Computed values

Mn<sub>5</sub>Fe<sub>2</sub>Co<sub>3</sub> intermetallic [P4/mmm], +2% isotropic strain within the (100) plane by PBEsol+DMFT => largest local d moment surviving at long times in the paramagnet 3.123 μ_B, maximum equal-time d-shell moment 3.383 μ_B
vanadium iron sulfide (VFe<sub>5</sub>S<sub>8</sub>) [Pm], pressure: 5 GPa by optB88-vdW => density of electronic states g(E) within roughly 0.4 eV on either side of the Fermi level 0.708 states/eV per atom
magnesium silver tin telluride (MgAg<sub>2</sub>SnTe<sub>4</sub>) [Ama2] by SCAN (remark: doubtful: it includes the strain energy of another functional's geometry) => E<sub>f</sub> -0.32 eV/atom
In4Ga3N6Sb [R3m] by r²SCAN => average volume per atom 16.3 Å³/atom
RuCuAl<sub>3</sub> intermetallic [I4mm] by WC => density of electronic states g(E) within roughly 0.2 eV on either side of the Fermi level 0.279 states/eV per atom
B4 C2 Co3 Rh1 Y2 [C222] by r²SCAN => average volume per atom 11.0 Å³/atom
V<sub>2</sub>Mn<sub>2</sub>FeAl intermetallic [Cmcm], fixed Nb<sub>2</sub>Mn<sub>2</sub>FeAl cell by r²SCAN (remark: doubtful) => theoretical energy gap 0.00 eV
WZn<sub>6</sub> intermetallic [Fm-3m] by optB88-vdW => theoretical energy gap 0.00 eV
PtFe intermetallic [R-3m] by GGA-PBEsol => density of electronic states g(E) within roughly 0.2 eV on either side of the Fermi level 0.765 states/eV per atom, mean Fermi velocity ⟨v<sub>F</sub>⟩ 4.457 10⁵ m/s, spin polarisation of the electronic states near the Fermi level -48.94 %, largest on-site spin moment 2.828 μ_B; vs observed: PtFe (CuAuI type, P4/mmm): ordered moment 2.8 μB (for Fe, 300 K, atomically ordered)
CoPd<sub>3</sub>Fe<sub>3</sub> intermetallic [R3m] by SevenNet-0 (machine-learned potential) (remark: without LO-TO splitting) => ω<sub>max</sub>(Γ) 274 cm⁻¹
zinc tungsten nitride (ZnWN<sub>2</sub>) [P6<sub>3</sub>mc] by HSE (remark: doubtful) => theoretical lowest direct band-gap energy E<sub>dir</sub> 1.930 eV
LiLu2NbO6 [P21/c], +1.6% biaxial strain in the (010) plane by SevenNet-l3i5 (machine-learned potential) => strain energy per atom 2.793 meV/atom, direction-averaged in-plane stress σ<sub>ip</sub> (positive for tension) 2.236 GPa
Ag2 S3 Se1 Si1 Sr1 [P1] by r²SCAN => electron effective mass 0.27 m_0
Ca4ZnCu5Sn2 [Amm2] by HSE => theoretical energy gap 0.00 eV
cobalt zirconium nitride (CoZr<sub>4</sub>N<sub>5</sub>) [I4/m], spins antiparallel between neighbouring (110) planes by HISS => net magnetization 0.00 μB/atom
MnCo<sub>5</sub> intermetallic [Cmmm] by mBEEF (remark: doubtful: it includes the strain energy of another functional's geometry) => E<sub>f</sub> -0.04 eV/atom
scandium cobalt arsenide (Sc<sub>2</sub>CoAs) [Amm2] by GGA-PBEsol => density of electronic states g(E) within roughly 0.2 eV on either side of the Fermi level 0.721 states/eV per atom, mean Fermi velocity ⟨v<sub>F</sub>⟩ 2.076 10⁵ m/s, arithmetic mean of the Voigt and Reuss shear moduli 56.50 GPa, Hill Young's modulus E<sub>H</sub> 145.2 GPa, Poisson's ratio (Hill) 0.284, isotropic aggregate V<sub>P</sub> 5.832 km s⁻¹
Nb<sub>2</sub>Co<sub>3</sub>Zn<sub>2</sub> intermetallic [R-3m], spins antiparallel between neighbouring (10-10) planes by GGA-PBEsol => average volume per atom 13.7 Å³/atom
F1 Ge1 O3 Pb1 Rb1 [P-6m2], fixed CsPbGeO<sub>3</sub>F cell by TASK => theoretical energy gap 4.63 eV
lanthanum scandium oxide (LaScO<sub>3</sub>) [Imma], fixed LaYO<sub>3</sub> cell by TPSS => theoretical energy gap 3.71 eV; vs observed: unstrained LaScO3 (Pnma): band gap 6.0 eV (onset of optical conductivity)
titanite-type CaGe<sub>2</sub>O<sub>5</sub> [C2/c] by rigid-ion Morse (force field) => average volume per atom 11.8 Å³/atom; vs observed: CaGe2O5 (P1): volume 11.28 Å³/atom (diffraction)
ordered CdSnS₀.₅Se₀.₅Te [R3m, #160], fixed Sn₂Pb₂SSeTe₂ cell by GGA-PBEsol => density of electronic states g(E) within roughly 0.2 eV on either side of the Fermi level 0.114 states/eV per atom
C1 Ge4 Si7 [P3m1], +1.5% biaxial strain parallel to (0001), zero out-of-plane strain by HISS => strain energy per atom 6.561 meV/atom, direction-averaged in-plane stress σ<sub>ip</sub> (positive for tension) 3.561 GPa
Ti<sub>6</sub>IrPd intermetallic [Pm-3] by r²SCAN => theoretical energy gap 0.00 eV